According to MACE-MPA-0 (machine-learned potential), ordered Ga0.5Al0.5As0.75Sb0.25 in Cmm2 (+1% uniaxial strain along [010]) has a volume per atom of 25.1 Å³ per atom.
At the TM level, diamond cubic Sn (-0.8% uniaxial strain along [001]) shows a volume per atom of 34.3 Å³ per atom. As measured, unstrained Sn (Fd-3m) has a volume of 34.19 Å³/atom (diffraction).